Computed values

cesium lithium yttrium iodide (Cs2LiYI6) [Fm-3m, #225] ([110] axis strained by +2%, remaining dimensions unchanged) was studied in r2SCAN meta-GGA (remark: doubtful), where its average electron effective mass equals 1.05 mₑ.
Within DFT (PBEsol), CPb5Si10 [P3m1, #156] is found to have a DOS near E_F (about ±0.4 eV) of 0.320 states/eV per atom.
tantalum gallium phosphide (Ta8GaP3) [P422, #89] was studied in SevenNet-l3i5 (machine-learned potential), where its bulk modulus equals 205 GPa.
Zn7Cu [Fmmm] (-1.5% biaxial strain in the (010) plane) was studied in HSE06 hybrid DFT (remark: doubtful: the k-mesh, or the interpolation on it, may be too coarse), where its DOS near E_F (about ±0.2 eV) equals 0.257 states/eV per atom.
Within r2SCAN meta-GGA, Cd2GePbP4 [I-4] is found to have a volumetric mass density of 5.280 g/cm3, a mean NN distance of 2.433 Å, a lattice parameter along the a axis of 5.879 Å, a lattice parameter c of 11.44 Å and an average distance from the Cd site to its 4 nearest neighbors of 2.578 Å.
When CaGa2S4 (orthorhombic, Fddd) is measured, the band gap is 4.2 eV. Within PBEsol+D3(BJ), calcium gallium sulfide (CaGa2S4) [I422, #97] is found to have a theoretical energy band gap of 2.6 eV.
CuAlW2O8 [P-3m1] was studied in rSCAN (remark: doubtful: it includes the strain energy of another functional's geometry), where its formation energy per atom equals -2.2 eV/atom.
Within HSE06+D3, Hf2TiS4Se2 [Cm] (-0.5% biaxial strain in the (001) plane) is found to have a largest Ti–ligand distance in the first coordination shell of 2.528 Å and a strain component in the direction normal to (001) of 0.169 %.
Experimentally, MoRh (phase not stated) has a band gap of 0 eV (a metal, no gap). intermetallic MoRh [P4/mmm, #123] was studied in MN12-SX, where its theoretical energy band gap equals 0.0 eV.
Within PBEsol+D3(BJ), orthorhombic GeN2Zn (+2% [001] uniaxial strain) is found to have an average electron effective mass of 0.17 mₑ.
Ga2STe [P4/mmm, #123] (keeping the Al2TeS lattice) was studied in r2SCAN meta-GGA, where its DOS near E_F (about ±0.2 eV) equals 0.319 states/eV per atom and its mean Fermi speed equals 9.178 10⁵ m/s.
lanthanum bismuth aluminum oxide (LaBiAl2O6) [P-3m1, #164] was studied in GW (G₀W₀@r²SCAN), where its strong optical absorption onset E_onset at 10 μm⁻¹ equals 5.197 eV, its reflectance (589 nm) equals 13.01 %, its optical constant n at 589 nm equals 2.128, its k (589 nm) equals 0.000, its optical constant n at 193 nm equals 2.543 and its k (193 nm) equals 0.847.
Within r2SCAN meta-GGA, CHfNbS [P-6m2, #187] is found to have a V/N of 14 A^3/atom.
BaGeNa2SSe3 [P1, #1] was studied in BEEF-vdW, where its harmonic mean of the directional hole effective masses equals 1.092 mₑ.
intermetallic Mn5GaAl4 [P4/mmm, #123] was studied in DFT-LDA, where its net magnetization equals 1.0 μ_B/atom.
Within GLLB-SC, Al6SSe5 [P3m1, #156] ((0001)-plane biaxial strain: +1.5%) is found to have a harmonic mean of the directional hole effective masses of 0.679 mₑ.
Within r²SCAN+rVV10, titanium aluminum nitride (Ti4AlN4) [I4/m, #87] is found to have a V/N of 10 A^3/atom.
Within HSE06 hybrid DFT, yttrium scandium indium nitride (Y6ScInN8) [P2/m, #10] (+1.6% [100] uniaxial strain) is found to have a theoretical smallest direct gap of 1.466 eV.
Experimentally, BP (F-43m) has a smallest direct gap of 4.25 eV (film, photo- and electroreflectance). BP [P6_3/mmc, #194] (+1.5% biaxial (0001) strain at constant perpendicular cell length) was studied in HSE06 hybrid DFT, where its theoretical smallest direct gap equals 1.394 eV and its harmonic mean of the directional hole effective masses equals 0.393 mₑ.
Within DFT (PBEsol), FeCo7 [P4/mmm] is found to have a net magnetization of 1.7 μ_B/atom.
intermetallic CuInSn [R-3m, #166] was studied in SOGGA11, where its V/N equals 23 A^3/atom.
hafnium zirconium palladium antimonide (Hf3Zr3PdSb2) [P-62m, #189] was studied in DFT (PBEsol), where its DOS near E_F (about ±0.2 eV) equals 0.626 states/eV per atom.
lithium niobium oxide (Li7NbO6) [R3, #146] ((11-20)-plane biaxial strain: +1%) was studied in DFT-LDA, where its total energy per atom referenced to zero strain equals 1.142 meV/atom and its avg. in-plane stress (+ = tension) equals 1.957 GPa.
intermetallic Nb6ZnBi2 [P-62m, #189] (keeping the Zr6ZnBi2 lattice) was studied in PET-MAD-S 1.6 (machine-learned potential), where its Hill-averaged shear modulus G_H equals 22.83 GPa, its modulus of elasticity (Hill average) equals 60.10 GPa, its elastic constant C11 equals 79.75 GPa, its elastic constant C12 equals 48.43 GPa, its elastic constant C13 equals 38.73 GPa and its elastic constant C33 equals 79.97 GPa.